First-principles data

Crystal & Symmetry & Case & expt. & Method & Result \\
\hline
RbCuO & I4/mmm & - & - & r2SCAN+rVV10 & density 4.30 g/cc; energy relative to competing phases -55 meV/atom; atomisation energy per atom 3.68 eV atom⁻¹ \\
Pb4Sn(CO3)5 & P1 & - & - & r2SCAN & magnetic moment 0.00 Bohr magnetons per atom \\
SrY$_2$O$_4$ (strontium yttrium oxide) & Pnma & - & static permittivity 15.4 (polycrystal, microwave measurement at 11 GHz) & HSE06 & total (electronic + ionic) dielectric constant 19.3 \\
MgHg$_2$Cl$_2$ & P$\bar{3}$m1 & - & - & r2SCAN+rVV10 & magnetic moment 0.00 Bohr magnetons per atom \\
PdAlO$_2$ & R$\bar{3}$m & - & - & r2SCAN & density 6.63 g/cc; energy relative to competing phases -11 meV/atom; atomisation energy per atom 5.57 eV atom⁻¹; N(E$_F$) 0.11 per eV per atom \\
ZnBeF4 & Cmcm & - & - & r2SCAN & mean atomic volume 10.9 Å³ per atom \\
CsSb3Te2 & Cm & - & - & HSE06 & calculated direct band gap 1.02 eV \\
BaPb$_3$S$_4$ & I4/mmm & - & - & r2SCAN+rVV10 & magnetic moment 0.00 Bohr magnetons per atom \\
BeHfF6 & R-3 & - & - & r2SCAN & total (electronic + ionic) dielectric constant 14.7 \\
KCu$_4$S$_3$ & Cmcm & - & - & r2SCAN+rVV10 & plasma frequency along the direction where it is highest 3.57 eV; plasma frequency anisotropy ω$_p$,max/ω$_p$,mid 3.1 \\
AlSc$_3$Cl$_3$ & Pm$\bar{3}$m, no. 221 & - & - & r2SCAN+rVV10 & magnetic moment 0.00 Bohr magnetons per atom \\
SrAuGe$_3$ & I4mm & - & - & r2SCAN & mean atomic volume 21.7 Å³ per atom \\
α-lead(II) fluoride & - & - & density 8.24 g/cm³ (α, orthorhombic), cohesive energy 244.2 kcal/mol (PbCl2 type) & r2SCAN+rVV10 & density 8.72 g/cc; energy relative to competing phases -187 meV/atom; atomisation energy per atom 4.22 eV atom⁻¹ \\
Rh$_3$Te$_4$ & C2/m & element: Te & - & a learned potential, harmonic, on a structure that the potential relaxed and DFT didn't & wavenumber of the lowest-lying q = 0 optical phonon computed with an ML potential (negative for an unstable mode) 72 cm⁻¹; ML-potential frequency of the top Gamma-point phonon excluding the LO shift 204 cm⁻¹; MLIP-predicted frequency of the softest cell-doubling mode (negative for an unstable mode) 46 cm⁻¹; most negative phonon frequency (MLIP, 0 if no imaginary modes) 0 cm⁻¹; maximum phonon frequency (machine-learning potential) 206 cm⁻¹; first moment of the normalised phonon DOS from a machine-learned potential 137 cm⁻¹ \\
ScTi$_2$O$_4$ & I4/mmm & - & - & r2SCAN & density 4.61 g/cc; atomisation energy per atom 6.67 eV atom⁻¹; N(E$_F$) 0.309 per eV per atom \\
Hf2NCl2 & R-3m & - & - & r2SCAN+rVV10 & magnetic moment 0.19 Bohr magnetons per atom \\
CaPdP & P63/mmc & - & - & r2SCAN & width of the transparency window above the lowest plasmon 0.00 eV; energy width of the hyperbolic regime 0.66 eV; chroma C* 10; CIELAB lightness 75; red–green coordinate a* -6; yellowness (b*) 9 \\
TlFeS$_2$ & P4$_2$/mmc & - & - & r2SCAN+rVV10 & calculated E$_{gap}$ 0.73 eV \\
Cs2K2BeP2 & R-3m & - & - & r2SCAN+rVV10 & density 2.76 g/cc; atomisation energy per atom 2.55 eV atom⁻¹ \\
ordered Mg$_{0.5}$Hg$_{0.5}$Se & I$\bar{4}$2d & - & - & r2SCAN+rVV10 & ΔE$_f$ -0.83 eV atom⁻¹ \\
ordered Cs$_{0.5}$K$_{0.5}$Cl & P4/mmm & - & - & r2SCAN+rVV10 & magnetic moment 0.00 Bohr magnetons per atom \\
Cu$_3$MgS$_8$ & P2$_1$ & wavelength: 633, thickness: 10 & - & r2SCAN & polarization contrast in reflectance at 633 nm 5 points; average 400–700 nm optical absorption per particle volume for a small spherical nanoparticle in water 9.2 μm² per μm³; average 700–1350 nm optical absorption per particle volume for a small spherical nanoparticle in water 25.2 μm² per μm³; mean imaginary relative permittivity ε″ due to interband transitions in the 800–2500 nm range 14.5 \\
Pb$_3$V$_2$O$_8$ (lead orthovanadate) & C2/c & - & - & HSE06 & calculated direct band gap 4.13 eV; calculated band gap including spin-orbit coupling 3.94 eV \\
TiTa2O7 & Cm & - & - & r2SCAN & mean atomic volume 13.3 Å³ per atom \\